NbTaAsP (Imm2, No. 44) by PBE -> mean atomic volume 17 Å³/atom
MoTaN (P4/nmm, No. 129) by vdW-DF2 -> mean atomic volume 13 Å³/atom; vs experiment: volume 12.34 Å³/atom (diffraction)
SnZnS3 (R3c, No. 161) by PET-MAD-S 1.6+D3(BJ) (machine-learned potential) -> mean atomic volume 20 Å³/atom
delta′-niobium nitride by PBEsol -> mean atomic volume 11 Å³/atom; vs experiment: volume 10.55 Å³/atom (diffraction)
AlInGa2P3As (Pm) by PBEsol -> mean atomic volume 22 Å³/atom
AuBe (P213) by PET-OMAD-S (machine-learned potential) -> mean atomic volume 13 Å³/atom; vs experiment: volume 12.71 Å³/atom (diffraction)
Hg3Sb2S2Cl8 (C2/m, No. 12) by SevenNet-l3i5+D3(BJ) (machine-learned potential) -> mean atomic volume 26 Å³/atom
MgGeTiSnO6 (R3, No. 146) by MACE-MPA-0 (machine-learned potential) -> mean atomic volume 12 Å³/atom
ZrHfCa2S6 (R3, No. 146) by PET-MAD-S 1.6+D3(BJ) (machine-learned potential) -> mean atomic volume 23 Å³/atom
Ba2SrSi6 (C2/m) by PBEsol -> mean atomic volume 24 Å³/atom
PbCsI2Br (P4/mmm, No. 123) by PBEsol -> mean atomic volume 46 Å³/atom; vs experiment: PbCsI2Br (P21/m): volume 48.16 Å³/atom (295 K, diffraction)
NiPd2Co (P-6m2) by EAM (force field) -> mean atomic volume 13 Å³/atom
beta-antimony tetroxide by MACE-MPA-0 (machine-learned potential) -> mean atomic volume 14 Å³/atom; vs experiment: volume 12.66 Å³/atom (diffraction)
HgIrO3 (Cmcm) by PBE -> mean atomic volume 13 Å³/atom
TaRuNiAl (P4mm) by PET-OMat-S (machine-learned potential) -> mean atomic volume 14 Å³/atom
Li2GeO3 (Cmc21) by PBE -> mean atomic volume 11 Å³/atom; vs experiment: volume 10.66 Å³/atom (diffraction)
hieratite (potassium hexafluorosilicate) by r2SCAN -> mean atomic volume 14 Å³/atom; vs experiment: volume 14.99 Å³/atom (diffraction)
AuCo3 (Pm-3m, No. 221) by EAM (force field) -> mean atomic volume 13 Å³/atom
Ni2GeSi (P2_1, No. 4) by r2SCAN -> mean atomic volume 12 Å³/atom
NiPtGeSi (Pmc2_1, No. 26) by r2SCAN -> mean atomic volume 14 Å³/atom
Sn2GeSi (R3m) by PET-OMat-S+D3(BJ) (machine-learned potential) -> mean atomic volume 28 Å³/atom
Ru2Cu3Al5 (C2/m) by MACE-MPA-0 (machine-learned potential) -> mean atomic volume 13 Å³/atom
β-TaNO by MACE-MPA-0 (machine-learned potential) -> mean atomic volume 11 Å³/atom; vs experiment: volume 10.76 Å³/atom (diffraction)
Ti2WNbO8 (Immm, No. 71) by r2SCAN -> mean atomic volume 11 Å³/atom